DFT results

r2SCAN predicts that Rb2HgF4 (I4/mmm) (at 1.5 GPa) (remark: doubtful) has a lattice parameter c of 13.66 angstrom. In the lab, Rb2HgF4 (I4/mmm) at ambient pressure shows c = 13.757 Å (single crystal, single-crystal diffraction).
revPBE gives a sheet of V2O5 (-0.75% biaxial strain in its plane) an electron affinity χ of 6.87 eV.
SCAN predicts that SrCa3 (Pm-3m) has a volume of 45.6 Å3/atom.
TPSS predicts that Pd2Ru3Ge2Si3 (Cmmm) (remark: doubtful: it includes the strain energy of another functional's geometry) has an enthalpy of formation of -0.38 eV per atom.
PBEsol predicts that ZnMgO2 (P3m1) has an enthalpy of formation of -2.08 eV per atom.
PBE+U predicts that VEu2GdC7 (Cmcm) has a total magnetic moment per atom of 1.79 Bohr magnetons per atom.
PET-OMat-S (machine-learned potential) predicts that PbAu2S3 (Cc) (-0.5% [010] uniaxial strain) (remark: doubtful) has an elastic strain energy of 0.018 meV per atom and a uniaxial stress (tension positive) of -0.025 GPa.
PBE gives zinc-blende GaSb (F-43m) an a-axis length of 6.215 angstrom, a crystal density of 5.299 g cm⁻³ and a nearest-neighbor distance averaged over all atoms of 2.691 angstrom. Experiment gives it a = 6.12 Å (zincblende, 293 K) and a density of 5610 kg/m³ (zincblende, 298 K).
PBEsol gives a 2D slab of TaTiS2Te2 (lattice parameters set to HfTaS2Te2 values) an E_vac − E_F of 4.80 eV.
PBE gives B2 AlCo (Pm-3m) (remark: without LO-TO splitting) a highest-frequency Γ mode without LO–TO splitting of 338 cm⁻¹.
rev-vdW-DF2 gives Sc2PbTe4 (R-3m) a calculated smallest direct gap of 0.974 eV.
r2SCAN gives Sn3Al (P4/mmm) (remark: doubtful: the cell's symmetry or starting geometry may have kept it from a lower structure) an electronic density of states near the Fermi level (within about 0.2 eV) of 0.489 states/eV per atom and an average Fermi velocity of 11.38 10⁵ m/s.
PBE predicts that PtTiSe4 (P2/m) (remark: doubtful: it includes the strain energy of another functional's geometry) has an enthalpy of formation of -0.66 eV per atom.
PBEsol gives HfTiC2 (P4/mmm) a θ_D from elastic constants of 657.2 K.
LDA predicts that Al2GaScN4 (P3m1) has an enthalpy of formation of -1.50 eV per atom.
rev-vdW-DF2 predicts that BAs (P6_3/mmc) (ε_biax = +1% in the (0001) plane) (remark: without LO-TO splitting) has a highest-frequency Γ mode without LO–TO splitting of 781 cm⁻¹. Experimentally, unstrained BAs (zinc blende, F-43m) has a highest zone-centre phonon of 698 cm⁻¹ (single crystal, 294 K, Raman spectroscopy).